[DFT (PBEsol)] TiW [Cmmm, #65], (001) plane strained biaxially by +1%: volume per atom = 15.8 Å³ per atom
[r2SCAN meta-GGA] ordered In0.2Ga0.8N [I-4, #82]: hole effective mass (harmonic mean over directions) = 0.318 m_0
[DFT (PBE)] CoIr2 [P-3m1, #164]: net magnetic moment μ = 0.53 μ_B/atom
[MACE-MPA-0 (machine-learned potential)] ordered ZnS0.5Se0.5 [P3m1, #156]: volume per atom = 22.0 Å³ per atom
[PET-OMat-S (machine-learned potential)] NiGeSTe [R3m, #160]: formation enthalpy = -0.07 eV per atom
[DFT (PBE)] copper [Fm-3m, #225]: volume per atom = 11.8 Å³ per atom [expt.: volume 11.79 Å³/atom (293 K, diffraction)]
[SevenNet-0 (machine-learned potential)] sodium lanthanum titanate [I-42m, #121], (001) plane strained biaxially by -1.2%: E_strain = 2.958 meV per atom, average in-plane stress (tensile positive) = -3.364 GPa
[DFT (PBE)] Ru2Co4NiPt [P2/m, #10], (010) plane strained biaxially by -1.5%: D(E) averaged from about 0.2 eV below to about 0.2 eV above EF = 1.463 states/eV per atom, spin polarization P close to the Fermi level = -17.54 %, maximum atom-resolved spin moment = 1.708 μ_B, E_strain = 6.906 meV per atom, average in-plane stress (tensile positive) = -5.985 GPa
[PET-OMat-S (machine-learned potential)] Pb6S3SeTe2 [P3m1] (remark: doubtful: it relaxed to a cell whose proportions differ from the given one's by over 8%): C11 = 35.50 GPa, C12 = 35.57 GPa, C13 = 22.18 GPa, C33 = 25.28 GPa, C44 = 6.97 GPa
[DFT (PBEsol)] bcc Fe [Im-3m]: volume per atom = 11.0 Å³ per atom [expt.: volume 11.78 Å³/atom (298 K, diffraction)]
[PET-MAD-S 1.6 (machine-learned potential)] BaIn2P2 [P6_3/mmc, #194]: C44 = 30.83 GPa, Poisson's ratio (Hill) = 0.246, longitudinal wave velocity of the polycrystalline aggregate = 4.300 km s⁻¹, aggregate shear-wave velocity VS = 2.494 km s⁻¹, Debye temperature (elastic) = 271.0 K
[r²SCAN+rVV10] KY2CuS4 [Cmcm, #63]: formation enthalpy = -2.01 eV per atom